Simulation summary

compound & symmetry & case & expt. & functional & V/N [A^3/atom] \\
\hline
BiSbSe3 & R3m, No. 160 & at 8 GPa & - & r²SCAN & 23.8 \\
ordered HgS0.5Se0.5 & P-4m2, No. 115 & - & - & PW91 & 28.8 \\
zirconium silicate (ZrSiO4) & Cmmm, No. 65 & at 5 GPa & ZrSiO4 (I41/amd) at ambient pressure: volume = 10.86 Å³/atom (diffraction) & PET-OMAD-S+D3(BJ) (machine-learned potential) & 9.9 \\
SrNiOTe & Cmcm, No. 63 & - & - & GGA-PBE & 23.3 \\
TiV2NbS8 & Pm, No. 6 & - & - & GGA-PBEsol & 18.1 \\
Li3Ag2CrF8 & R-3m, No. 166 & - & - & PBE+U & 13.3 \\
PdPb2 & I4/mcm & - & volume = 22.95 Å³/atom (diffraction) & GGA-PBE & 24.4 \\
HgCd7S6Te2 & P3m1, No. 156 & -1% biaxial strain in the (0001) plane & - & MACE-MPA-0+D3(BJ) (machine-learned potential) & 27.4 \\
B20 nickel monosilicide & P2_13, No. 198 & - & NiSi (Pnma): volume = 12.09 Å³/atom (diffraction) & PET-OMat-S (machine-learned potential) & 11.4 \\
YbMn2Sb2 & P-3m1, No. 164 & -1% biaxial strain in the (0001) plane & unstrained YbMn2Sb2 (P-3m1): volume = 26.35 Å³/atom (diffraction) & r²SCAN+rVV10 & 25.3 \\
Ta3Si5Ge8 & Pmm2, No. 25 & - & - & PW91 & 22.9 \\
Ba2MnCdO4 & P4/mmm & -2.4% biaxial strain in the (001) plane & - & GGA-PBEsol & 16.6 \\
WMo2N3 & Cmc2_1, No. 36 & at 2.5 GPa & - & GGA-PBEsol & 9.8 \\
Co6Cd2CN & P4/mmm, No. 123 & - & - & SevenNet-0 (machine-learned potential) & 11.1 \\
YSc6N7 & C2/m, No. 12 & +2% biaxial strain in the (010) plane & - & GGA-PBE & 12.4 \\
VFeNiSi & I-4m2, No. 119 & at 12 GPa & - & GGA-PBE & 10.9 \\